Computed values

| compound | space group | case | experiment | theory | remark | result |
|---|---|---|---|---|---|---|
| ZrPtS₂Se₂ | Pm | two-dimensional crystal, 2L | - | PBE0@PBE | doubtful | electron affinity (EA) 4.41 eV |
| C14 HfAl₂ | - | Sc_Hf defect, 1 of 12 replaced | - | r2SCAN | - | lattice constant a 5.226 Å; c-axis length 8.669 Å; average distance from the dopant site to its 16 nearest neighbors 3.123 Å; ΔV_atom/V_atom 0.376 % |
| GeSi₂N₄ | Pm | neutral V_Si defect (site 2 of 4), 42 atoms per supercell | - | r2SCAN | - | total magnetization of the cell 4 μB; largest atomic spin magnetic moment 0.677 μB |
| alpha-germanium(II) selenide | - | two-dimensional crystal, 1-layer-thick film | GeSe (orthorhombic (GeS-type, Pnma)): ionisation energy = 5.47 eV (photoemission) | LDA | - | ionisation energy 4.40 eV |
| Co-Pd-Ni compound CoPd₂Ni | Pmm2 | (1 1 0) surface, t_film = 4.3 Å | - | PBEsol | - | WF 5.14 eV |
| Li4Zn4As3P | P-43m | - | - | PBEsol | - | bulk modulus 63 GPa |
| Cd3SSe2 | Cmc21 | (110) surface, 12.7 Å film | - | LAK | doubtful: it includes the strain energy of another functional's geometry | surface energy σ 0.40 J/m² |
| tungsten ruthenium oxide (WRu₃O₈) | R3̄ | F_O defect (next to 3 Ru), doped with 6.25% fluorine | - | PBE | - | density of states within about 0.4 eV of the Fermi energy 0.583 states/eV per atom |
| Ti2PtNiSi2 | Pmc21 | - | - | PBE | - | formation energy from the elements -0.94 eV per atom |
| CoNiBr4 | P2/m | - | - | rev-vdW-DF2 | - | formation energy from the elements -0.54 eV per atom |
| glaserite-type K3NaSe2O8 | P-3m1 | - | - | PBEsol | - | CBM effective mass 0.55 m_0 |
| ordered Sc₀.₅Al₀.₅N | R3̄m | neutral V_Al defect, 28-atom cell, chemical potentials of the pure elements | - | RPBE | doubtful: it includes the strain energy of another functional's geometry | formation energy E_f 7.43 eV |
| WSSe | - | two-dimensional crystal | - | PBE0@PBE | - | calculated largest eigenvalue gap in the neighborhood of the Fermi level 3.088 eV; calculated E_LUMO − E_HOMO 3.088 eV |
| (112̄0) WC-type vanadium(III) nitride surface | P6̄m2 | t_film = 8.2 Å | VN (Fm-3m): work function = 3.56 eV | PBE | - | WF 4.09 eV |
| InSbSeTe₂ | R3m | two-dimensional crystal, 3L | - | HSE06 | doubtful | ionisation energy 5.47 eV |
| (0 1 0) Al₄As₃F₃ surface | Cm | t_film = 7.9 Å | - | PBE | - | ionisation energy 5.66 eV |
| rhombohedral chromic chloride | R3̄ | two-dimensional crystal, 1-layer-thick film | CrCl3 (2D monolayer of edge-sharing CrCl6 octahedra, R-3): band gap = 2.68 eV (monolayer, film, 4.3 K, scanning tunnelling spectroscopy) | HSE06 | - | calculated band-gap energy 4.04 eV |
| V-Mo-Co compound VMoCo₄ | C2/m | - | - | PBE | - | atomic volume 11.8 Å³/atom |
| magnesium calcium chloride (Mg₂CaCl₆) | C2/m | two-dimensional crystal, 2L | - | optB88-vdW | - | electron affinity (EA) 2.95 eV |
| romarchite (tin(II) oxide) | - | P_O defect, 1 of 16 replaced | - | PBE+D3(BJ) | - | density of states within about 0.4 eV of the Fermi energy 0.120 states/eV per atom |
| TiN | I4/mmm | neutral Ti vacancy, under -4.5% of biaxial strain in the (001) plane, 32-atom cell | - | LDA | - | density of states within about 0.4 eV of the Fermi energy 0.362 states/eV per atom |
| Co | Fm-3m | - | saturation moment per atom = 1.7 μB (fcc, bulk phase value) | PBE | - | net magnetic moment μ 1.59 μ_B/atom |
| (0 0 1) NaCl-type cadmium(II) selenide surface | - | t_film = 8.6 Å | - | LDA | - | density of states within about 0.2 eV of the Fermi energy 0.223 states/eV per atom |
| Al₈C₃Si₃ | P1̄ | neutral V_Si defect (7-fold site), 28-atom cell, chemical potentials of the pure elements | - | PBEsol | doubtful | formation energy E_f 0.20 eV |